Computed values

Crystal, Space group, System, Functional, Remark, Result, expt.
NaBiS2, Cccm, -, GGA-PBEsol, -, formation energy -0.77 eV per atom, -
Co2Al5, C2/m, +1.6% biaxial strain in the (100) plane, PET-OMAD-S (machine-learned potential), -, volume 13.6 Å³ per atom, unstrained Co2Al5 (P63/mmc): volume = 13.67 Å³/atom (diffraction)
cubic sodium antimonide, "Fm-3m, no. 225", -, GGA-PBEsol, -, shear modulus (Hill average) 11.60 GPa; Young's modulus (Hill average) 29.72 GPa; elastic constant C11 26.61 GPa; elastic constant C12 20.58 GPa; elastic constant C44 25.96 GPa, -
cubic SnHfO3, "Pm-3m, no. 221", -, LAK, -, hole mass (harmonic mean over directions) 0.435 m_e, -
rhombohedral K3SbTe4, "R3c, no. 161", -0.8% strain applied along the [11-20] axis, PW91, -, calculated band gap 0.36 eV, -
tetragonal copper(II) selenide (CuSe), "P4/nmm, no. 129", -, PBE+D3, -, density of states within about 0.2 eV of the Fermi level 0.698 states/eV per atom, -
monoclinic YGaAl2N4, "C2/m, no. 12", +1% strain applied along the [100] axis, r²SCAN, -, lattice constant a 10.29 Å; lattice constant b 3.059 Å; lattice constant c 5.303 Å; density 5.426 g/cm³; mean distance to the nearest neighbour 2.052 Å; shortest distance from Al to its first shell of neighbours 1.970 Å, -
tetragonal W3MoO12, "P4/mmm, no. 123", "(001)-plane biaxial strain: +1%, cell clamped out of plane", GGA-PBEsol, -, "energy relative to the unstrained cell 4.961 meV/atom; mean in-plane stress, positive in tension 6.420 GPa", -
trigonal ZrHf2SSe5, "P3m1, no. 156", -0.5% strain applied along the [0001] axis, HSE06@PBE, -, calculated smallest direct gap 2.159 eV, -
orthorhombic MnFeCoNi5, "Pmm2, no. 25", -, MACE-MPA-0 (machine-learned potential), -, shear modulus (Hill average) 97.34 GPa; Young's modulus (Hill average) 249.3 GPa; Poisson's ratio (Hill average) 0.281; longitudinal speed of sound in a polycrystal 6.132 km/s; transverse speed of sound in a polycrystal 3.386 km/s; elastic Debye temperature 500.2 K, -
hexagonal TaMoN2, "P-6m2, no. 187", -, WC, -, calculated band gap 0.00 eV, -
α-quartz silica, -, -, non-SCC DFTB (tight binding), -, energy relative to the C2 structure -26.71 meV/atom, -
Sr2HfNbO6, P4/mmm, -, GGA-PBE, -, density of states within about 0.2 eV of the Fermi level 0.246 states/eV per atom, -
BaCo3Ir4O12, Im-3, -, r²SCAN, -, largest spin moment on one atom 2.260 μB, -
Hf2CoCu, P4/mmm, on the lattice of Ti2CoCu, GGA-PBEsol, -, magnetic moment 0.00 μB per atom, -
monoclinic ZrGeSi4O12, "C2, no. 5", -, MACE-MPA-0+D3(BJ) (machine-learned potential), -, shear modulus (Hill average) 21.14 GPa; Young's modulus (Hill average) 52.57 GPa, -
TaSnTe4, -, ultrathin sheet, GGA-PBEsol, doubtful, density of states within about 0.2 eV of the Fermi level 0.293 states/eV per atom, -
rhombohedral Mg6Se5Te, "R3, no. 146", -, PET-OMAD-S (machine-learned potential), -, volume 27.2 Å³ per atom, -
orthorhombic magnesium selenate (MgSeO4), "Cmcm, no. 63", (001) plane strained biaxially by -1.5%, GGA-PBE, -, "energy relative to the unstrained cell 3.234 meV/atom; mean in-plane stress, positive in tension -2.524 GPa", -
orthorhombic InGaAsSb, "Pmm2, no. 25", -, PET-OMat-S (machine-learned potential), -, volume 29.9 Å³ per atom, -
InSbTe3, -, "sheet, -0.75% biaxial strain in its plane", GGA-PBE, doubtful, electron affinity 4.50 eV, -
MgSnSeTe, P4/mmm, +0.75% uniaxial strain along [110], DFT-LDA, -, volume 25.9 Å³ per atom, -
α-cesium antimony chloride, "P321, no. 150", -, GGA-PBE, -, lattice constant a 7.816 Å; lattice constant c 9.489 Å; density 3.180 g/cm³; mean distance to the nearest neighbour 2.871 Å; shortest distance from Cs to its first shell of neighbours 3.811 Å; longest distance from Cs to its first shell of neighbours 4.005 Å, "a = 7.633, c = 9.345 Å (diffraction)"
rhombohedral YSc6N7, "R-3m, no. 166", (0001) plane strained biaxially by -1.5%, GGA-PBEsol, -, "density of states within about 0.4 eV of the Fermi level 0.046 states/eV per atom; energy relative to the unstrained cell 8.107 meV/atom; mean in-plane stress, positive in tension -7.379 GPa", -
orthorhombic Mg4SSe2Te, "Amm2, no. 38", -, PBE+D3(BJ), -, electron effective mass 0.22 electron masses, -
trigonal PbSi2CGe2, "P3m1, no. 156", -, r²SCAN, -, density of states within about 0.2 eV of the Fermi level 0.220 states/eV per atom, -
trigonal MgZn2O3, "P3m1, no. 156", -, GGA-PBE, -, hole mass (harmonic mean over directions) 0.755 m_e, -
zinc blende boron nitride, -, -, GW (G₀W₀@LDA), -, calculated band gap 6.34 eV, "band gap = 6.0 eV (cubic, uncertainty 0.5 eV, X-ray emission spectra)"
Ti3Nb2C2N3, Imm2, -, r²SCAN, -, density of states within about 0.2 eV of the Fermi level 0.396 states/eV per atom, -
orthorhombic SnGeO4, "Cmmm, no. 65", cell parameters taken from TiGeO4, GGA-PBEsol, without LO-TO splitting, highest zone-center phonon 877 cm⁻¹, -
titanium nitride bromide (TiNBr), -, ultrathin sheet, GGA-PBE, -, electron affinity 5.70 eV, -
molybdenum(VI) oxide (MoO3), -, "ultrathin sheet, isotropic in-plane strain of +1%", HSE06@PBE, -, ionization energy 9.66 eV, -